- W7Al in Im-3m: DFT (r2SCAN) volume per atom 15.7 Å^3/atom
- Bi2SnTe4 in No. 166: optB86b-vdW volume per atom 33.8 Å^3/atom
- MnP-type PtGe: rev-vdW-DF2 volume per atom 16.6 Å^3/atom [measured: volume 16.08 Å³/atom (diffraction)]
- NaSb in P21/c: DFT (r2SCAN) volume per atom 29.8 Å^3/atom [measured: volume 29.80 Å³/atom (diffraction)]